First-principles data

Compound  Symmetry  System  Method  Volume per atom [Å³/atom]  observed
Pt2CdAl  P4/mmm  -  PBEsol+SOC  15.4  -
Cu2Ge  Fm-3m  -  PET-OMat-S (machine-learned potential)  15.3  -
Al4NSb3  I-42m  uniaxial [110] strain of +3%  DFT-r2SCAN  23.2  -
CdGaSbS  R3m  under biaxial strain of -0.8% in the (11-20) plane  PET-MAD-S 1.6 (machine-learned potential)  26.9  -
BeZnSnSiP4  I-4  -  DFT-PBEsol  19.2  -
LiSc2TaO6  R3  under biaxial strain of +2.25% in the (0001) plane  r²SCAN+D3(BJ)  11.7  -
CaLu2Au3  P4/mmm  -  rSCAN  22.3  -
AuPS2  Cm  uniaxial [001] strain of +1.6%  rVV10  22.7  -
TiNbAl2  Pmn21  -  r²SCAN-L  16.3  -
Sc2Rh4Cu2B  I4/mmm  -  DFT-PBEsol  13.4  -
La2YF3At6  Cm  -  r²SCAN+D3(BJ)  31.9  -
Nb4C3  C2/m  -  DFT-r2SCAN  12.6  -
platinum diarsenide  C2/c  -  DFT (LDA)  19.2  PtAs2 (Pa-3): volume = 17.70 Å³/atom (diffraction)
Zr3N2  R-3m  -  PET-MAD-S 1.6 (machine-learned potential)  15.0  -
Ca2La4CoNi3  Cm  under biaxial strain of -2% in the (001) plane  HSE12s  26.4  -
K2Ag2ThS4  C2/m  uniaxial [100] strain of +1.6%  DFT-PBEsol  24.5  -